{"formula": "I2 La1 O2 Sm1", "sg": "Pmma", "xc": "DFT (r2SCAN)", "volumetric mass density [g/cc]": 5.95, "signed distance to the hull of all other phases (positive above) [meV atom⁻¹]": 5}
{"formula": "Bi5 Pb3 Te24 Y8", "sg": "Cm", "xc": "r²SCAN+rVV10", "magnetization M [μB per atom]": 0.00}
{"formula": "Cu3 Ni1(111) surface", "sg": "Pm-3m", "xc": "RPBE", "remark": "on (111), with the saddle 0.13 eV below the gas", "dissociative adsorption barrier of gas-phase H2S (RPBE) [eV]": 0.00}
{"formula": "stannite Cu2CdGeSe4", "sg": "I-42m", "xc": "DFT (r2SCAN)", "magnetization M [μB per atom]": 0.00}
{"formula": "Cu2 O4 W1", "sg": "P2/c", "xc": "DFT (r2SCAN)", "atomic volume [Å^3/atom]": 12.6, "experiment": "Cu2 O4 W1 (P1): volume 12.58 Å³/atom (diffraction)"}
{"formula": "Ag1 Li1 O1", "sg": "I4/mmm", "xc": "DFT (r2SCAN)", "enthalpy of formation [eV atom⁻¹]": -1.12}
{"formula": "UB2O6", "sg": "C2/c", "xc": "r²SCAN+rVV10", "bulk modulus [GPa]": 54}
{"formula": "Ba2 Fe1 O6 Ti1(101) surface", "sg": "I4/mmm", "xc": "DFT (r2SCAN)", "surface energy per unit area [J m-2]": 1.10}
{"formula": "Cs2Rb2Ge4Nb2O15", "sg": "C2", "xc": "DFT (r2SCAN)", "volumetric mass density [g/cc]": 4.41, "signed distance to the hull of all other phases (positive above) [meV atom⁻¹]": 43, "cohesive energy per atom [eV atom⁻¹]": 5.15}
{"formula": "O8 Tl1 V3", "sg": "P2_1/m", "xc": "DFT (r2SCAN)", "bulk modulus [GPa]": 32}
{"formula": "Ca4 O6 Pd1", "sg": "R-3c", "xc": "DFT (r2SCAN)", "bulk modulus [GPa]": 120}
{"formula": "Al2 Co3 Si1", "sg": "P-3m1", "xc": "r²SCAN, from the Fermi surface", "direction-averaged plasma frequency [eV]": 5.44}
{"formula": "Ca3 Ir1 Na1 O6", "sg": "R-3c", "xc": "DFT (r2SCAN)", "G-modulus [GPa]": 57, "Young modulus [GPa]": 146}
{"formula": "Al2 Sc1 Se4", "sg": "R-3m", "case": "spin-restricted", "xc": "r²SCAN+rVV10", "atomic volume [Å^3/atom]": 24.0}
{"formula": "B7O2N5F2", "sg": "P21/m", "xc": "DFT (r2SCAN)", "r2SCAN high-frequency relative permittivity": 2.93}
{"formula": "Ag1 Se1 Y2", "sg": "Cmcm", "xc": "DFT (r2SCAN)", "G-modulus [GPa]": 33, "Young modulus [GPa]": 86}
{"formula": "Bi1 K3 S3", "sg": "P2_13", "xc": "the study of doping limits (r²SCAN, against HSE06's band edges)", "n-type Fermi-level limit below E_C [eV]": 0.54}
{"formula": "Ga1 Ge1 Ir1 Pt1 Ta2", "sg": "R3m", "xc": "DD-RSH-CAM with spin-orbit coupling", "calculated minimum direct energy gap less the fundamental gap with the dielectric-dependent range-separated hybrid DD-RSH-CAM [eV]": 0.06}
{"formula": "Ca2 Na3 Nb1 O6", "sg": "Fddd", "xc": "DFT (r2SCAN)", "atomic volume [Å^3/atom]": 12.6}
{"formula": "KXe34F", "sg": "P-6m2", "case": "(10-10) surface", "xc": "r²SCAN+rVV10", "surface energy per unit area [J m-2]": 0.07}
{"formula": "Hf1 N4 Th1 Zr1", "sg": "Cmc2_1", "xc": "DFT (r2SCAN)", "bulk modulus [GPa]": 217}
{"formula": "TlGa12As13", "sg": "R3", "xc": "DFT (r2SCAN)", "volumetric mass density [g/cc]": 5.53, "signed distance to the hull of all other phases (positive above) [meV atom⁻¹]": 15, "cohesive energy per atom [eV atom⁻¹]": 3.23}
{"formula": "Fe4AlSi3", "sg": "P4/mmm", "xc": "DFT (r2SCAN)", "G-modulus [GPa]": 160, "Young modulus [GPa]": 396}
{"formula": "Cl8 In2 Mn3", "sg": "R-3m", "xc": "r²SCAN+rVV10", "atomic volume [Å^3/atom]": 26.9}
{"formula": "Cl1 O4 Rb1", "sg": "P2_1/m", "xc": "hybrid DFT (HSE06)", "calculated smallest direct band-gap energy E_g,dir [eV]": 7.99}
{"formula": "Al5 Mg1 Nb2 Sc1 Zr1", "sg": "R-3m", "xc": "DFT (PBEsol)", "G-modulus [GPa]": 78, "Young modulus [GPa]": 191}
{"formula": "Be1 Ca7 F48 Mg16", "sg": "Pm", "xc": "r²SCAN0", "enthalpy of formation [eV atom⁻¹]": -3.97}
{"formula": "Li6AcSb3", "sg": "R-3m", "xc": "r²SCAN+rVV10", "formation energy E_f of the most favorable swap defect between two different elements [eV]": 2.42}
{"formula": "Cu1 Ni1 Sb2(121) surface", "sg": "Pnnm", "case": "spin-restricted", "xc": "DFT (r2SCAN)", "surface energy per unit area [J m-2]": 0.63}
{"formula": "Ag1 Bi2 Te4", "sg": "R-3m", "xc": "r²SCAN+rVV10", "exfoliation energy per unit area [meV/Å²]": 23.1, "exfoliation energy per unit area without the van der Waals term [meV/Å²]": 6.9}
{"formula": "Ba3SrGe2", "sg": "P-62m", "case": "(10-10) surface", "xc": "DFT (r2SCAN)", "surface energy per unit area [J m-2]": 0.48}
{"formula": "Ag1 Bi1 F4", "sg": "P4/mmm", "xc": "r²SCAN, harmonic", "lowest zone-center optical phonon frequency from r2SCAN (imaginary modes shown as negative) [1/cm]": 57, "highest Γ-point phonon frequency without LO-TO splitting (r2SCAN) [1/cm]": 372, "DFT (r2SCAN) frequency of the lowest-lying period-doubling lattice mode (imaginary taken as negative) [1/cm]": 32, "softest unstable phonon frequency calculated with the r2SCAN functional (negative, or 0 if there is none) [1/cm]": 0, "maximum phonon wavenumber at the r2SCAN level [1/cm]": 422, "average phonon frequency ⟨ω⟩ calculated with r2SCAN [1/cm]": 181}